Q: What does PBEsol give for ordered InAs0.25Sb0.75 in I-42m?
A: The cell volume per atom is 32.6 Å³/atom.

Experimentally, CF4 (C2/c) at ambient pressure has a volume of 13.32 Å³/atom (diffraction).
Q: What does rVV10 give for α-carbon tetrafluoride (at 4 GPa) (remark: doubtful: two programs disagree under rVV10)?
A: The cell volume per atom is 10.1 Å³/atom.

In experiments on ZrPtSi (Pnma), the volume is 16.17 Å³/atom (295 K, diffraction).
Task: estimate the MACE-MPA-0 (machine-learned potential) result for zirconium platinum silicide (ZrPtSi) in Pnma.
Answer: cell volume per atom 16.6 Å³/atom

When KCuC2 (P42/mmc) is measured, the volume is 22.92 Å³/atom (diffraction).
Q: What does SevenNet-0 (machine-learned potential) give for potassium copper carbide (KCuC2) in P4/mmm?
A: The cell volume per atom is 23.2 Å³/atom.

Q: What does MACE-MPA-0 (machine-learned potential) give for LuGe3O6H3 in R3m (remark: doubtful: it relaxed to a cell whose proportions differ from the given one's by over 8%)?
A: The cell volume per atom is 14.9 Å³/atom.

Q: What does HSE06 give for Au2CdSiS3Se in Cm?
A: The cell volume per atom is 23.3 Å³/atom.

Task: estimate the r2SCAN result for Ti3WC2N2 in R-3m.
Answer: cell volume per atom 9.9 Å³/atom

Q: What does MACE-MPA-0 (machine-learned potential) give for Sr4N2BrI in R-3m?
A: The cell volume per atom is 26.1 Å³/atom.

Q: What does PET-MAD-S 1.6 (machine-learned potential) give for Ag2BiAsSe4 in Imma?
A: The cell volume per atom is 23.3 Å³/atom.

Task: estimate the LDA result for Al3As2Sb in Immm.
Answer: cell volume per atom 19.7 Å³/atom

Q: What does r2SCAN give for strontium zinc silicide (Sr3Zn4Si2) in C2/m (+2.25% biaxial strain in the (001) plane)?
A: The cell volume per atom is 25.0 Å³/atom.

Q: What does PET-OMat-S (machine-learned potential) give for the Ir-Rh-Al compound IrRh5Al8 in P2/m?
A: The cell volume per atom is 15.0 Å³/atom.

Task: estimate the r2SCAN result for copper cadmium hafnium selenide (Cu2CdHfSe4) in I-42m (+0.5% uniaxial strain along [001]).
Answer: cell volume per atom 24.4 Å³/atom

Q: What does MACE-MPA-0 (machine-learned potential) give for Zn2PbAs3 in Cm?
A: The cell volume per atom is 25.7 Å³/atom.

Task: estimate the PET-OMat-S (machine-learned potential) result for niobium tantalum carbide (Nb2TaC2) in C2/c.
Answer: cell volume per atom 13.3 Å³/atom

Q: What does PBEsol give for lanthanum indium sulfide (LaInS2) in R-3m?
A: The cell volume per atom is 27.6 Å³/atom.